DFT results

Calculations on FeMn3Al2 in P4/mmm with BLYP yield a calculated band gap of 0.00 eV.
Calculations on CdO in Fm-3m with PBEsol (remark: without LO-TO splitting) yield a top optical phonon of 259 cm⁻¹. Experiment gives it a highest zone-centre phonon of 262 cm⁻¹ (rocksalt, infrared measurements).
Calculations on laurite (ruthenium disulfide) (at p = 3 GPa) with PBEsol yield a bulk modulus of 212 GPa.
With BEEF-vdW, we obtain for Zr2N2O in C2/m, monoclinic an energy of formation of -2.08 eV per atom.
Calculations on TiPdGe in F-43m (+1.5% biaxial strain in the (110) plane) with r2SCAN yield a density of 7.142 g/cm³, a mean distance to the nearest neighbour of 2.566 Å, a shortest distance from Pd to its first shell of neighbours of 2.565 Å, a longest distance from Pd to its first shell of neighbours of 2.592 Å and a strain normal to the (110) plane of -1.328 %.
With PBEsol, we obtain for ordered AlAs0.5P0.25Sb0.25 in I-4, tetragonal a transverse speed of sound in a polycrystal of 3.230 km/s and an elastic Debye temperature of 373.0 K.
Calculations on CaPb2SnTe4 (calcium lead tin telluride) in P2/m, monoclinic with PBEsol yield a bulk modulus of 44 GPa.
With PBEsol, we obtain for Cu2Ba2STeSe in Cm, monoclinic (biaxial ε∥ = -1%, (001) plane) a calculated band gap of 0.81 eV.